DFT results

Formula	Space group	Theory	Remark	Volume [Å³ per atom]	experimental value
Hf$_4$NbMoC$_5$N	P1, triclinic	r2SCAN meta-GGA	-	11.7	-
MgHfNiZn	F$\bar{4}$3m, cubic	PET-OMat-S (machine-learned potential)	-	16.0	-
YNi2In	R-3m	DFT (PBEsol)	-	17.2	-
ordered Mg$_{1.5}$Cd$_{0.5}$SnO$_4$	Pm, monoclinic	HSE06 hybrid DFT	-	11.6	-
ordered MgIn$_{0.8}$Al$_{0.2}$	P4/mmm, tetragonal	DFT (PBEsol)	-	21.8	-
CaZnIn2N2	Imma	DFT (PBEsol)	-	16.5	-
ZrCoGa$_2$	Cmcm, orthorhombic	r2SCAN meta-GGA	-	15.2	-
L12 NbRh$_3$	-	PET-OMAD-S (machine-learned potential)	-	14.2	volume 14.34 Å³/atom (diffraction)
Nb2Si	I4/mcm	PET-OMat-S (machine-learned potential)	-	16.6	-
Cu$_2$Al$_3$	P$\bar{3}$m1, trigonal	SOGGA11	-	15.7	-
Au$_6$InSb	P$\bar{6}$m2, hexagonal	r2SCAN meta-GGA	doubtful: it relaxed to a cell whose proportions differ from the given one's by over 8%	19.3	-
Mn$_2$Fe$_2$Co	Cm, monoclinic	MEAM (force field)	-	11.8	-
RbAu2AsS4	I222	DFT (PBEsol)	-	26.3	-
Fe$_4$Pt$_4$Ni$_5$	I4/m, tetragonal	r2SCAN meta-GGA	-	12.7	-
In$_4$AlN$_3$P$_2$	R3m, rhombohedral	r2SCAN meta-GGA	-	18.1	-
stillwellite-type PbBPO$_5$	-	DFT (PBEsol)	-	11.9	volume 11.55 Å³/atom (diffraction)
VMnCoSi	F$\bar{4}$3m, cubic	PET-OMat-S (machine-learned potential)	-	11.3	-
Pb$_2$SnMgS$_4$	P$\bar{1}$, triclinic	r2SCAN meta-GGA	-	23.9	-
YF$_3$	Pm$\bar{3}$m, cubic	rSCAN	-	20.4	YF3 (Pnma): volume 11.96 Å³/atom (diffraction)
Mg6InGa5	C2/m	DFT (PBEsol)	-	19.1	-
CaAu$_2$SiS$_4$	I222, orthorhombic	DFT (PBEsol)	-	22.2	-
ZrCoGe	Pnma	r2SCAN meta-GGA	-	15.3	-
HfPdGa$_2$	Pnma, orthorhombic	r2SCAN meta-GGA	-	16.4	-
Ru3Pd4	C2/m	r2SCAN meta-GGA	-	14.3	-
Mg$_8$In$_6$AlCd	I4/mmm, tetragonal	MACE-MPA-0 (machine-learned potential)	-	22.8	-
TiPt$_2$Cu	I4/mmm, tetragonal	r2SCAN meta-GGA	-	14.3	-
Sb2SnTeSe4	P1	rev-vdW-DF2	-	32.9	-
Al$_2$Te$_3$	Cc, monoclinic	r2SCAN meta-GGA	-	32.5	-
RbAlS$_2$	Ama2, orthorhombic	r2SCAN meta-GGA	-	31.7	-
UWC$_2$	Pnma, orthorhombic	DFT (PBEsol)	-	12.2	-
ZrNbTa$_2$Ge$_2$	P4mm, tetragonal	MACE-MPA-0 (machine-learned potential)	-	18.1	-
Y$_6$NiSi$_2$	P$\bar{6}$2m, hexagonal	HSE06 hybrid DFT	-	24.9	-